Computed values

According to DFT (LDA), Sc2Si in Cmcm (on the lattice of Y2Si) has a density of states within about 0.2 eV of the Fermi energy of 0.988 states/eV per atom. According to MACE-MPA-0 (machine-learned potential), ScSi2 in P6/mmm (on the lattice of YSi2) (remark: without LO-TO splitting) has a highest Γ-point phonon frequency of 373 cm^-1. At the DFT-PBEsol level, CuIrMo3Ti3 in #146 shows a calculated energy gap of 0.0 eV. According to r2SCAN-L, LaAuZn2Ga in Imm2 has a density of states within about 0.2 eV of the Fermi energy of 0.583 states/eV per atom. At the N12 level, KRb2CsH4 in #123 (-4.5% (001) biaxial strain) shows an average volume per atom of 26 Å³ per atom. At the DFT (r2SCAN) level, Sr4SeTe3 in #65 (keeping the Ba4SeTe3 lattice) shows a lowest optical-branch frequency at the BZ center (negative for an imaginary mode) of 48.22 cm^-1. According to vdW-DF-cx, Pd3WS3Se2 in Cm (remark: doubtful: the average over energy may be far from the value at the Fermi level itself, and can even change the other way) has a density of states within about 0.2 eV of the Fermi energy of 0.459 states/eV per atom. At the WC level, AgCuLaGe2 in #119 shows an average volume per atom of 19 Å³ per atom. According to HSE12, NbAlPb2O6 in #25 has a calculated lowest direct band-gap energy E_dir of 3.306 eV. According to DFT (r2SCAN), Mn4ZrSc in #216 (remark: doubtful: the cells may be in different spin or electronic states, so their differences needn't come from the stated change) has an elastic modulus C44 of 62.67 GPa and a max. atomic spin moment m_s of 3.486 Bohr magnetons. At the DFT (r2SCAN) level, Zn3BeSTe3 in #160 shows a lowest optical-branch frequency at the BZ center (negative for an imaginary mode) of 38.40 cm^-1. At the r2SCAN+rVV10 level, Zn2Cd3Te5 in #119 shows a m_e* of 0.10 m0. At the optB86b-vdW level, SrZnO2 in P3121 shows a calculated lowest direct band-gap energy E_dir of 2.279 eV. Measurements on SrZnO2 (Pnma) find a band gap of 3.95 eV (nanostructure, optical absorption edge). At the DFT-PBEsol level, MgCd2Ge3As6 in C2 shows a bulk modulus B_0 of 58 GPa. According to r2SCAN+D4, Cs4SSe in #166 has a calculated energy gap of 2.2 eV. At the hybrid DFT (HSE06) level, OsCaO4 in #88 (remark: without LO-TO splitting) shows a highest Γ-point phonon frequency of 899 cm^-1. At the DFT (r2SCAN) level, LiCuGa2Se4 in I-4 (remark: without LO-TO splitting) shows a highest Γ-point phonon frequency of 367 cm^-1. At the HISS level, CaNbNO2 in I4cm (on the lattice of SrNbNO2) shows a calculated energy gap of 3.7 eV. Experimentally, unstrained CaNbNO2 (Pnma) has an optical gap of 1.9 eV (powder, diffuse reflectance onset). At the MACE-MPA-0 (machine-learned potential) level, Ga2In3As5 in #160 shows a lowest optical-branch frequency at the BZ center (negative for an imaginary mode) of 32.29 cm^-1. At the MACE-MPA-0 (machine-learned potential) level, HgMgSe2 in #12 shows an E_f of -0.7 eV per atom. According to DFT-PBEsol, LiZrPdAl in F-43m has an average volume per atom of 16 Å³ per atom. At the MS-B86bl level, Hg2Ca3SrGe2 in #115 shows an E_f of -0.6 eV per atom. According to PET-OMAD-S+D3(BJ) (machine-learned potential), InGaAl2N4 in R-3m (-3% uniaxial strain along [0001]) has a ΔE vs. the undeformed cell of 14.97 meV atom⁻¹ and an applied uniaxial stress (σ > 0 for tension) of -16.60 GPa. At the DFT-PBEsol level, YSr2 in #166 (remark: doubtful) shows a ρ(300 K) of 141 μΩ-cm.